Simulation summary

## AuIn2 [Fm-3m], -0.75% uniaxial strain along [111]
SCAN+rVV10 results
atomic volume: 22.4 Å^3/atom
measured: unstrained AuIn2 (Fm-3m): volume = 22.91 Å³/atom (diffraction)

## cubic NbCo2Ir intermetallic [Fm-3m, No. 225]
RPA@PBEsol results
remark: doubtful: it includes the strain energy of another functional's geometry
enthalpy of formation: -0.03 eV/atom

## tetragonal Al4Co5 intermetallic [I4/mmm, No. 139], in the Fe4Co5 lattice
GAM results
net spin moment: 0.71 μB per atom

## hexagonal BaMnCO3F2 [P63/m, No. 176], spin-restricted
r2SCAN results
a-axis lattice constant: 4.796 Å
crystallographic density D_x: 4.891 g/cm³
average nearest-neighbor distance: 1.740 Å
measured: BaMnCO3F2 (P63/m): a = 4.912, c = 9.919 Å (diffraction)